How well do first-principles methods describe B2 VRu (Pm-3m)?

Band gap: measured: 0 eV (CsCl type, a metal, no gap) | calculated: MS0 0.00 eV; MS1 0.00 eV; DFT-HSE06 0.00 eV; MS-PBEl 0.00 eV; TPSS 0.00 eV; HSEsol 0.00 eV; GW (G0W0 from PBE) 0.00 eV; r²SCAN+SOC 0.00 eV; AM05+SOC 0.00 eV; HISS 0.00 eV; optB88-vdW+SOC 0.00 eV; DFT-PBEsol 0.00 eV; DFT-r2SCAN 0.00 eV; DFT-PBE 0.00 eV
Volume: measured: 13.50 Å³/atom (diffraction) | calculated: DFT-r2SCAN 13.37 Å³/atom; PET-OMAD-S (machine-learned potential) 13.09 Å³/atom; DFT-PBEsol 13.11 Å³/atom; optB88-vdW 13.53 Å³/atom; MS-PBEl 13.38 Å³/atom; BLYP 14.13 Å³/atom; r²SCAN-L 13.51 Å³/atom; PET-OMat-S (machine-learned potential) 13.58 Å³/atom; TPSS 13.33 Å³/atom; DFT-PBE 13.56 Å³/atom; DFT (LDA) 12.82 Å³/atom; r²SCAN+SOC 13.31 Å³/atom; rev-vdW-DF2 13.33 Å³/atom; SCAN+rVV10 13.11 Å³/atom
Lattice constant a: measured: 3 Å (diffraction); 2.99 Å (diffraction) | calculated: DFT-r2SCAN 2.986 Å; DFT (LDA) 2.948 Å; DFT-PBEsol 2.971 Å; DFT-PBE 3.006 Å